{"compound": "Ta2WCo intermetallic", "space_group": "Fm-3m, cubic", "method": "MACE-MPA-0 (machine-learned potential)", "formation energy [eV/atom]": -0.07}
{"compound": "InTe", "system": "sheet, two layers, turned 180°, Te over In", "method": "PBE+D3(BJ)", "lattice constant a [Å]": 4.296, "mean distance to the nearest neighbour [Å]": 2.816, "height between the outermost atoms [Å]": 14.38, "spacing of the two layers' centres [Å]": 8.783}
{"compound": "gallium arsenide GaAs", "experimental value": "shear modulus 46.6 GPa, Young's modulus 119 GPa (single crystal), C11 119 GPa (zincblende, 300 K, recommended value), C12 53.8 GPa (zincblende, 300 K, recommended value), C44 59.5 GPa (zinc blende, single crystal, 300 K), Poisson's ratio 0.23", "method": "GFN1-xTB (tight binding)", "shear modulus (Hill average) [GPa]": 29.25, "Young's modulus (Hill average) [GPa]": 74.71, "elastic constant C11 [GPa]": 83.59, "elastic constant C12 [GPa]": 42.09, "elastic constant C44 [GPa]": 36.81, "Poisson's ratio (Hill average)": 0.277}
{"compound": "niobium titanium molybdenum nitride Nb2TiMoN4", "space_group": "P-3m1, trigonal", "system": "2 + 2 superlattice", "method": "DFT (PBEsol)", "formation energy [eV/atom]": -1.38}
{"compound": "Pt2Ni2GeSi3", "space_group": "Pm, monoclinic", "system": "2 + 2 superlattice", "method": "DFT (r2SCAN)", "density of states within about 0.4 eV of the Fermi level [states/eV per atom]": 0.263}
{"compound": "ordered Ti0.5Zr0.5N", "space_group": "P-6m2, hexagonal", "method": "PET-OMAD-S (machine-learned potential)", "volume [Å³/atom]": 10.5}
{"compound": "In2Al2PNSb2", "space_group": "P3m1", "system": "1 + 1 superlattice", "method": "DFT (PBEsol)", "density of states within about 0.4 eV of the Fermi level [states/eV per atom]": 0.161}
{"compound": "titanium selenide TiSe2", "system": "isolated sheet, two layers, turned 180°, Se over Ti", "method": "PBE+D3(BJ)", "lattice constant a [Å]": 3.445, "mean distance to the nearest neighbour [Å]": 2.566, "height between the outermost atoms [Å]": 9.524, "spacing of the two layers' centres [Å]": 6.276}
{"compound": "PbCl2", "system": "sheet, two layers, parallel, Cl over Cl", "method": "DFT (PBEsol)", "calculated band gap [eV]": 2.99}
{"compound": "indium sulfide InS", "system": "isolated sheet", "method": "r2SCAN+rVV10", "electron affinity [eV]": 4.36}
{"compound": "WMoP2Sb2", "space_group": "Cm", "method": "MACE-MPA-0 (machine-learned potential)", "volume [Å³/atom]": 18.2}
{"compound": "WSeTe", "system": "sheet, two layers, parallel, Te over a hollow", "method": "DFT-LDA", "remark": "doubtful", "electron affinity [eV]": 4.32}
{"compound": "ordered In0.5Ga0.5S", "system": "isolated sheet, two layers, turned 180°, S over Ga", "method": "DFT-LDA", "remark": "doubtful", "electron affinity [eV]": 4.63}
{"compound": "lithium gallium selenide LiGaSe2", "space_group": "P-3m1, trigonal", "experimental value": "LiGaSe2 (Pna21): band gap 3.3 eV (powder, diffuse reflectance)", "method": "DFT (PBEsol)", "calculated band gap [eV]": 0.60}
{"compound": "tulameenite (CuPt2Fe)", "method": "DFT (PBEsol)", "remark": "not the ground state", "density of states within about 0.4 eV of the Fermi level [states/eV per atom]": 0.762, "spin polarisation near the Fermi level [%]": -52.90, "largest spin moment on one atom [μB]": 3.253}
{"compound": "zinc indium sulfide ZnIn2S4", "system": "isolated sheet, two layers, turned 180°, S over Zn", "method": "PBE+D3(BJ)", "binding energy of the two layers [J/m²]": 0.493}